| compound | space group | system | theory | remark | result | measured |
|---|---|---|---|---|---|---|
| chalcopyrite AgAlS<sub>2</sub> | - | Ni atom occupying an Al lattice site (NiAl), 1 of 10 replaced | DFT (r2SCAN) | - | theoretical largest gap near E<sub>F</sub> 1.607 eV; theoretical energy separation between the highest filled and lowest empty states 0.514 eV | undoped AgAlS2 (I-42d): band gap = 3.13 eV (single crystal, room-temperature gap) |
| MnCl<sub>4</sub> | P2/c, #13 | - | mBEEF | - | theoretical largest gap near E<sub>F</sub> 1.191 eV; theoretical energy separation between the highest filled and lowest empty states 1.191 eV | - |
| CaPtZnAl2 | I4mm | (100) surface, 10.3 Å film | DFT (PBEsol) | - | DOS near E<sub>F</sub> (about ±0.2 eV) 0.570 states/eV per atom | - |
| FeNi<sub>4</sub>Al<sub>3</sub> | Cmmm, #65 | - | PET-OMat-S (machine-learned potential) | not the ground state | bulk modulus 162 GPa | - |
| Zr<sub>2</sub>Ni<sub>2</sub>In | Cmmm, #65 | (110) face, 11.3 Å thick layer | r2SCAN+rVV10 | - | E<sub>vac</sub> − E<sub>F</sub> 3.77 eV | - |
| Au<sub>12</sub>CuIn<sub>3</sub> | P4/mmm, #123 | neutral In antisite on the Au site (InAu) (site 1 of 5), 32-atom supercell, elemental reference states | BEEF-vdW | doubtful: it includes the strain energy of another functional's geometry | formation enthalpy -0.03 eV | - |
| NbWMo<sub>4</sub> | Cmm2, #35 | (100) face, 6.3 Å thick layer | hybrid DFT (HSE06) | - | E<sub>vac</sub> − E<sub>F</sub> 3.79 eV | - |
| Zr<sub>2</sub>Ti<sub>2</sub>CrN<sub>5</sub> | I4mm, #107 | - | r2SCAN+rVV10 | not the ground state | DOS near E<sub>F</sub> (about ±0.4 eV) 0.361 states/eV per atom; spin polarization near E<sub>F</sub> 0.21 %; maximum site-projected spin moment 2.587 μ_B | - |
| tetragonal VIr | - | As atom occupying an Ir lattice site (As<sub>Ir</sub>), 1 of 16 replaced | DFT (r2SCAN) | - | ΔE<sub>sub</sub> 0.50 eV | - |
| Ta<sub>2</sub>V<sub>2</sub>C<sub>3</sub> | C2/m, #12 | (001) face, 10.0 Å thick layer | r2SCAN+SOC | - | E<sub>vac</sub> − E<sub>F</sub> 3.79 eV | - |
| InFeB2O6 | R-3 | Pb substituting for In, 1 in 4 | DFT (PBEsol) | not the ground state | net magnetic moment of the simulation cell (spin only) 19 μ_B; maximum site-projected spin moment 3.952 μ_B | - |
| BaSr<sub>3</sub>Cu<sub>2</sub> | C2/m, #12 | (110) face, 8.3 Å thick layer | hybrid DFT (HSE06) | - | E<sub>vac</sub> − E<sub>F</sub> 2.53 eV | - |
| Pb<sub>4</sub>Sn<sub>4</sub>Se<sub>3</sub>Te<sub>5</sub> | Cm, #8 | Tl atom occupying a Pb lattice site (TlPb) (site 2 of 3), 12.5% Tl-doped | hybrid DFT (HSE06) | - | theoretical energy separation between the highest filled and lowest empty states 0.000 eV | - |
| HfTi<sub>3</sub>C<sub>2</sub>N<sub>2</sub> | Pmmm, #47 | neutral vacant Hf site (VHf), 32-atom host supercell | DFT (r2SCAN) | - | DOS near E<sub>F</sub> (about ±0.4 eV) 0.252 states/eV per atom | - |
| Hf<sub>7</sub>TiMo<sub>6</sub> | Pm, #6 | - | hybrid DFT (HSE06) | doubtful: it includes the strain energy of another functional's geometry | energy of mixing ΔE<sub>mix</sub> (reference states: Ti<sub>4</sub>Mo<sub>3</sub> and Hf<sub>4</sub>Mo<sub>3</sub>, both in space group R-3m) 4.394 meV per atom | - |
| Cu<sub>3</sub>SbSe<sub>4</sub> | I-42m, #121 | - | v2-sregTM | - | DOS near E<sub>F</sub> (about ±0.4 eV) 0.362 states/eV per atom | - |
| MgMnRh<sub>2</sub> | P4/mmm, #123 | - | PBEsol+DMFT | - | long-time d-shell moment in the paramagnet (maximum over sites) 3.693 μ_B; maximum instantaneous local moment of a d shell 3.844 μ_B | - |
| Ti<sub>2</sub>Si<sub>3</sub> | Fmmm, #69 | Zr atom occupying a Ti lattice site (ZrTi) (11-fold site), 1 of 12 replaced | DFT (PBEsol) | - | DOS near E<sub>F</sub> (about ±0.4 eV) 0.341 states/eV per atom | - |
| Hf<sub>3</sub>Ti<sub>2</sub>Ge<sub>3</sub> | P6<sub>3</sub>/mcm, #193 | Sn atom occupying a Ge lattice site (SnGe), 1 of 12 replaced | vdW-DF2 | - | ΔE<sub>sub</sub> 1.13 eV | - |
| YNbN<sub>2</sub> | P6<sub>3</sub>/mmc, #194 | (11-20) face, 4.7 Å thick layer | DFT (r2SCAN) | - | average nearest-neighbor distance 2.049 angstrom; distance between the top and bottom atomic planes of the slab 3.529 angstrom; closest atom–atom distance 1.912 angstrom | - |
| Rb<sub>2</sub>AuCuTe<sub>2</sub> | - | slab cut parallel to the (100) plane, film thickness ~8 Å, plane indexed on the ordered lattice, Cs replacing the outermost Rb atoms | DFT (PBEsol) | - | electron affinity χ 1.88 eV | - |
| In2GaAsSb2 | P-4m2 | neutral In-on-Ga antisite, 24-atom cell, from the pure elements | hybrid DFT (HSE06) | doubtful: it includes the strain energy of another functional's geometry | formation enthalpy 0.07 eV | - |
| BaSrSi | Pnma, #62 | neutral vacant Sr site (VSr), 24-atom host supercell | hybrid DFT (HSE06) | doubtful: the moment doesn't fit the electron count, so bands are partly filled on this k-mesh | theoretical largest gap near E<sub>F</sub> 0.294 eV; theoretical energy separation between the highest filled and lowest empty states 0.000 eV; net magnetic moment of the simulation cell (spin only) 1.5 μ_B; maximum site-projected spin moment 0.402 μ_B | - |
| Ga<sub>2</sub>Te<sub>2</sub>BrI | Cm, #8 | neutral Te antisite on the I site (TeI), 36-atom host supercell | HSE06+D3(BJ) | - | theoretical largest gap near E<sub>F</sub> 1.059 eV; theoretical energy separation between the highest filled and lowest empty states 1.059 eV; net magnetic moment of the simulation cell (spin only) 1 μ_B; maximum site-projected spin moment 0.563 μ_B | - |